Calculated properties

When Ni (110) is calculated with RPBE, the work function is 4.36 eV. When the (331) surface of PtAl2 in Fm-3m (outer planes as cut: Al/Pt/Al/Al at depths of 0.0/0.3/0.7/1.4 Å) is calculated with rev-vdW-DF2 (remark: not checked against measurements), the work function is 4.57 eV. When a (10-11)-oriented surface of Ru (elemental ruthenium) in P63/mmc, hexagonal (unreconstructed, terrace ending in a close pair of planes) is calculated with DFT-PBEsol (remark: not checked against measurements), the work function is 5.06 eV. When Ru (hexagonal close packed, P63/mmc) is measured, the work function is 4.71 eV. We ran r²SCAN+rVV10 on Ta(110) with one in four surface atoms substituted by Mg (remark: the added element's arrangement is assumed) and found that its work function is 4.43 eV. We ran r²SCAN+rVV10//rev-vdW-DF2 on the (011) surface of RhSi in Pnma (outer planes as cut: Rh2/Si2/Si2/Rh2 at depths of 0.0/0.7/1.8/2.5 Å, axes: 5.6 × 3.1 × 6.4 Å) (remark: not checked against measurements) and found that its work function is 4.47 eV. We ran DFT-PBEsol on a (650)-oriented surface of Ag (metallic silver) in Fm-3m, cubic (unreconstructed, vicinal to (110)) (remark: not checked against measurements) and found that its work function is 4.25 eV. In the lab, Ag (Fm-3m) shows a work function of 4.74 eV. We ran rev-vdW-DF2 on a (102)-oriented surface of MoSi2 (moly disilicide) in I4/mmm, tetragonal (outer planes as cut: Si/Si/Mo/Si at depths of 0.0/0.4/0.8/1.2 Å, axes: 3.2 × 3.2 × 7.9 Å) (remark: not checked against measurements) and found that its work function is 5.19 eV. In experiments on MoSi2 (I4/mmm), the work function is 4.73 eV. When the (210) surface of TiSi in Pnma (outer planes as cut: Ti2/Ti2/Si2/Si2 at depths of 0.0/0.5/0.6/2.3 Å, axes: 6.5 × 3.6 × 5.0 Å) is calculated with rev-vdW-DF2 (remark: not checked against measurements), the work function is 3.73 eV. When a (110)-oriented surface of IrSi (iridium monosilicide) in Pnma, orthorhombic (outer planes as cut: Si/Si/Ir2/Si at depths of 0.0/0.4/0.9/1.4 Å, axes: 5.6 × 3.3 × 6.3 Å) is calculated with optB88-vdW//rev-vdW-DF2 (remark: not checked against measurements), the work function is 4.84 eV. In experiments on IrSi (Pnma), the work function is 5.08 eV (photoemission in UHV). We ran r²SCAN+rVV10 on rescaled PBEsol geometries on the (335) surface of CoSi2 (fluorite structure, unreconstructed, terrace ending in a whole Si-Co-Si layer, vicinal to (111), third lowest-energy edge termination in PBEsol at midway chemical potentials, whose least coordinated atom is Co with 4 neighbours, with 1 fewer Si atom per period than the crystal and its terraces would have) (remark: not checked against measurements) and found that its work function is 4.74 eV. We ran RPBE on Cu(100) with one in four surface atoms substituted by Si (remark: the added element's arrangement is assumed) and found that its work function is 4.36 eV. We ran DFT-PBEsol on a (113)-oriented surface of TiN (titanium(III) nitride) in Fm-3m, cubic (unreconstructed, vicinal to N-ended (111), lowest-energy edge termination in PBEsol at midway chemical potentials, whose least coordinated atom is N with 3 neighbours, with 0.33 fewer N atoms per period than the crystal and its terraces would have) (remark: not checked against measurements) and found that its work function is 4.52 eV. Experiment gives TiN (Fm-3m) a work function of 4.7 eV. When the (3 2 -1)-oriented surface of W (wolfram) in Im-3m, cubic (unreconstructed, vicinal to (110)) is calculated with LDA on rescaled PBEsol geometries (remark: not checked against measurements), the work function is 4.71 eV. We ran optB88-vdW//rev-vdW-DF2 on a (213)-oriented surface of Al3Ta (tantalum trialuminide) in I4/mmm, tetragonal (outer planes as cut: Al/Al/Al/Ta at depths of 0.0/0.4/0.7/1.1 Å, axes: 3.8 × 3.8 × 8.6 Å) (remark: not checked against measurements) and found that its work function is 4.47 eV. When Al3Ta (phase not stated) is measured, the work function is 3 eV (1500 K, approximate). When a (100)-oriented surface of Al3Sc (scandium trialuminide) in Pm-3m, cubic (outer planes as cut: Al2/AlSc/Al2/AlSc at depths of 0.0/2.0/4.1/6.1 Å) is calculated with RPBE//rev-vdW-DF2 (remark: not checked against measurements), the work function is 4.24 eV. When the (2 -1 1)-oriented surface of RuAl (ruthenium monoaluminide) in Pm-3m, cubic (unreconstructed, vicinal to Al-ended (100), second lowest-energy edge termination in PBEsol at midway chemical potentials, whose least coordinated atom is Al with 4 neighbours, with 1 more Al atom per period than the crystal and its terraces would have) is calculated with DFT-PBEsol (remark: not checked against measurements), the work function is 4.09 eV. When Co(0001) with Ta in a quarter of its top layer is calculated with RPBE (remark: the added element's arrangement is assumed), the work function is 4.64 eV. We ran LDA on rescaled PBEsol geometries on a (901)-oriented surface of Mo (molybdenum) in Im-3m, cubic (unreconstructed, vicinal to (100)) (remark: not checked against measurements) and found that its work function is 4.19 eV. In the lab, Mo (Im-3m) shows a work function of 4.6 eV (approximate value). When a (100)-oriented surface of HfSi (hafnium monosilicide) in Pnma, orthorhombic (outer planes as cut: Hf/Si/Si/Hf at depths of 0.0/0.9/1.5/2.4 Å, axes: 6.9 × 3.8 × 5.2 Å) is calculated with optB88-vdW//rev-vdW-DF2 (remark: not checked against measurements), the work function is 3.29 eV. We ran LDA on rescaled PBEsol geometries on the (553) surface of NiSi2 (fluorite structure, unreconstructed, terrace ending in a whole Si-Ni-Si layer, vicinal to (111), third lowest-energy edge termination in PBEsol at midway chemical potentials, whose least coordinated atom is Si with 4 neighbours, with 1 more Si atom per period than the crystal and its terraces would have) (remark: not checked against measurements) and found that its work function is 4.95 eV. When a (101)-oriented surface of VAl3 (vanadium trialuminide) in I4/mmm, tetragonal (outer planes as cut: Al/Al/V/Al at depths of 0.0/0.9/1.7/2.6 Å, axes: 3.8 × 3.8 × 8.3 Å) is calculated with optB88-vdW//rev-vdW-DF2 (remark: not checked against measurements), the work function is 3.97 eV. When a (101)-oriented surface of ZrAl3 (zirconium trialuminide) in I4/mmm, tetragonal (outer planes as cut: Al/Al/Al/Zr at depths of 0.0/0.5/1.0/1.5 Å, axes: 4.0 × 4.0 × 17.3 Å) is calculated with RPBE//rev-vdW-DF2 (remark: not checked against measurements), the work function is 4.48 eV. Experiment gives ZrAl3 (phase not stated) a work function of 3.31 eV (1400 K, approximate). We ran RPBE//rev-vdW-DF2 on a (110)-oriented surface of Mo5Si3 (pentamolybdenum trisilicide) in I4/mcm, tetragonal (outer planes as cut: Si/Mo2/Si2/Mo2 at depths of 0.0/0.1/1.1/2.1 Å, axes: 9.7 × 9.7 × 4.9 Å) (remark: not checked against measurements) and found that its work function is 4.36 eV. When Ir(111) with one in four surface atoms substituted by Bi is calculated with r²SCAN+rVV10 (remark: the added element's arrangement is assumed), the work function is 4.26 eV. When the Al5W (10-12) surface in P6322, hexagonal (outer planes as cut: Al2/Al2/Al2/AlW at depths of 0.0/0.5/1.0/1.5 Å) is calculated with optB88-vdW//rev-vdW-DF2 (remark: not checked against measurements), the work function is 4.66 eV. We ran optB88-vdW//rev-vdW-DF2 on the (110) surface of NiSi in Pnma (outer planes as cut: Ni2/Si/Si/Ni at depths of 0.0/0.5/0.9/1.4 Å, axes: 5.2 × 3.4 × 5.6 Å) (remark: not checked against measurements) and found that its work function is 4.75 eV. Measurements on NiSi (Pnma) find a work function of 4.82 eV. When the (110) surface of Mo3Al in Pm-3n (outer planes as cut: Mo2/Al2/Mo2/Mo2 at depths of 0.0/0.9/1.8/2.6 Å) is calculated with rev-vdW-DF2 (remark: not checked against measurements), the work function is 4.11 eV. When a (221)-oriented surface of Al (aluminium) in Fm-3m, cubic (unreconstructed, vicinal to (111)) is calculated with LDA on rescaled PBEsol geometries (remark: not checked against measurements), the work function is 4.22 eV. When Al (Fm-3m) is measured, the work function is 4.28 eV (clean metal electrode). We ran RPBE//rev-vdW-DF2 on a (102)-oriented surface of Ni2Si (dinickel silicide) in Pnma, orthorhombic (outer planes as cut: Ni/Si/Si/Si at depths of 0.0/0.2/0.3/0.4 Å, axes: 5.0 × 3.7 × 7.0 Å) (remark: not checked against measurements) and found that its work function is 4.60 eV. In experiments on Ni2Si (Pnma), the work function is 4.94 eV. When a (301)-oriented surface of CoSi (cobalt monosilicide) in P213, cubic (outer planes as cut: Co/Co/Co/Si at depths of 0.0/0.1/0.3/0.6 Å) is calculated with r²SCAN+rVV10//rev-vdW-DF2 (remark: not checked against measurements), the work function is 4.47 eV. In the lab, CoSi (P213) shows a work function of 4.87 eV (polycrystal). When the Al3Ni2 (11-21) surface in P-3m1, trigonal (outer planes as cut: Al/Al/Ni/Al at depths of 0.0/0.6/0.9/1.2 Å, axes: 4.0 × 4.0 × 4.9 Å) is calculated with optB88-vdW//rev-vdW-DF2 (remark: not checked against measurements), the work function is 4.34 eV. When a (10-11)-oriented surface of Pd2Si (dipalladium silicide) in P-62m, hexagonal (outer planes as cut: PdSi/Si/Pd/Pd at depths of 0.0/0.5/0.7/1.2 Å) is calculated with RPBE//rev-vdW-DF2 (remark: not checked against measurements), the work function is 4.57 eV. As measured, Pd2Si (P-62m) has a work function of 5.1 eV.